Calculated properties

[optB88-vdW] ZnMnS₂ (space group P3̄m1) (remark: not the ground state): average volume per atom = 17.3 A^3/atom
[rev-vdW-DF2] MnVS3 (space group C2/m): average volume per atom = 18.9 A^3/atom
[PET-OMAD-S (machine-learned potential)] Zn₃P₂ (space group Pn3̄m), external pressure of 4 GPa: average volume per atom = 17.0 A^3/atom; vs measured: Zn3P2 (P42/nmc) at ambient pressure: volume 18.59 Å³/atom (diffraction)
[PBE+U] V7MnO12F4 (space group Amm2): average volume per atom = 11.3 A^3/atom